At the DFT (r2SCAN) level, CoNi8Cu6 (space group I4/m) shows a modulus of elasticity in shear of 80 GPa and a tensile modulus of 211 GPa.
According to r²SCAN+U, at the ground state's structure, Sr2LaAlO5 (space group P21/c) has an estimated EC − E_5d(Ce³⁺) of 0.61 eV.
According to DFT (r2SCAN), Sc2ZrGa (space group P4/mmm) (remark: the magnetic order is undecided) has a magnetic moment of 0.5 Bohr magnetons per atom.
At the r²SCAN+rVV10 level, the (110) surface of CuMgGaSe3 (space group Cc) shows an E_surf of 0.7 J/m².
According to DFT (r2SCAN), alpha-AlF3 (space group R-3c) (face: (0 0 1)) has a {001} Wulff area fraction of 0.0 %.
At the hybrid DFT (HSE06) level, ordered Zn2Ga0.5Al2.5S6 (space group P1) shows a formation energy of -1.1 eV per atom.
At the r²SCAN+rVV10 level, the (11-20) surface of H2SiCO (space group P-62m) shows an E_surf of 0.1 J/m².
At the DFT (r2SCAN) level, BaMg3Ga2Ge2O10Cl2 (space group C2) shows a V/N of 14 Å^3/atom.
At the RPBE level, Y8Bi5Sn3Te24 (space group Cm) (remark: on (001)) shows a zero-charge potential calculated with the RPBE functional of 1.12 V and a RPBE electric double-layer capacitance of 10.9 μF/cm².
At the r²SCAN+rVV10 level, Sr3TaF11 (space group Cmce) shows a formation energy of -4.0 eV per atom.
According to DFT (r2SCAN), CuGe2N3 (space group Cmc21) has a formation energy of 0.0 eV per atom.
At the DFT (r2SCAN) level, a (01-12)-oriented surface of V2Re (space group P-3m1) shows an E_surf of 3.3 J/m².
At the hybrid DFT (HSE06) level, LiGdCu8Mg2Si4Te4Se12 (space group Pm) shows a theoretical E_gap of 1.8 eV.
At the HSEsol level, In32Sn8GeS31 (space group R3) shows a magnetic moment of 0.0 Bohr magnetons per atom.
At the DFT (r2SCAN) level, NaBiTi2O6 (space group Amm2) shows a theoretical E_gap of 3.0 eV. Measurements on Bi0.5Na0.5TiO3 (rhombohedral perovskite, R3c) find a band gap of 3.3 eV.
According to r²SCAN+rVV10, ScVTe2 (space group P-3m1) has a formation energy of -1.0 eV per atom.
According to the study of a defect (r²SCAN, against HSE06's band edges), a hydrogen interstitial defect in Li7AgGa8Te16 (space group P-4) has a defect formation enthalpy at mid-gap EF under the growth conditions most favourable to the defect of 1.88 eV.
According to DFT (r2SCAN), CsBiO2 (space group Pbcm) has a theoretical E_gap of 3.2 eV.
According to DFT (r2SCAN), KBaScWO6 (space group P42/mmc) has a magnetic moment of 0.0 Bohr magnetons per atom.
According to DFT (r2SCAN), Mn3Ru6Sn2Sb (space group P-3m1) has a magnetic moment of 0.0 Bohr magnetons per atom.
At the HSE06+D3 level, ordered Mg0.25Cd0.5Zn0.25GeN2 (space group P-4) shows a theoretical E_gap with SO coupling of 2.91 eV, a mass density of 6.22 g/cc and an E_compound − E_competing phases of 46 meV per atom.
According to DFT (r2SCAN), interstitial H in Al15CrN16 (space group P3m1) (remark: may include the filling of a band) has a H–host binding energy for a single guest atom of -0.78 eV.
According to DFT (r2SCAN), Hf3BN2 (space group Immm) has an elongation of the equilibrium crystal shape of 1.01, an equilibrium morphology flatness of 1.01, a weighted surface energy γ̄ (Wulff shape) of 1.67 J/m², an energy of formation of a 5 nm nanocrystal of -1.379 eV per atom and an ECS sphericity of 0.81.
At the DFT (r2SCAN) level, RhBe (space group Pm-3m) shows a r.m.s. velocity on the Fermi surface of 7.15 10⁵ m/s, an intraband plasma frequency for a-axis polarisation of 8.86 eV, a Drude plasma frequency for E ∥ b of 8.86 eV and a c-axis plasma frequency of 8.86 eV.
At the HSE06 with spin-orbit coupling level, luzonite Ga0.75Al0.25As (space group P-43m) shows a ΔEg (smallest vertical gap minus band gap, HSE06 with SOC) of 0.00 eV and a HSE06 band gap reduction due to spin-orbit coupling of 0.12 eV.
According to hybrid DFT (HSE06), (COS)(CO2)7 (space group P21) has a theoretical Eg^dir of 6.40 eV.
At the DFT (r2SCAN) level, Ni3Ga2Ge (space group P-6m2) shows a modulus of elasticity in shear of 76 GPa and a tensile modulus of 196 GPa.
At the r²SCAN+rVV10 level, a (111)-oriented surface of Rh2Pd6ZnIn7 (space group Fd-3m) shows an E_surf of 1.4 J/m².
At the DFT (r2SCAN) level, the (0001) surface of Hf2Zr5InC6Sb (space group P3m1) shows an E_surf of 0.2 J/m².
According to DFT (r2SCAN), Rh (space group R3m) has a theoretical E_gap of 0.0 eV. When Rh (Fm-3m) is measured, the band gap is 0 eV (a metal, no gap).
At the hybrid DFT (HSE06) level, BiScO4 (space group P2/c) shows a theoretical E_gap of 2.6 eV.
At the HSE06+D3 level, Ge3Se5F2 (space group P21) shows a theoretical E_gap of 2.3 eV.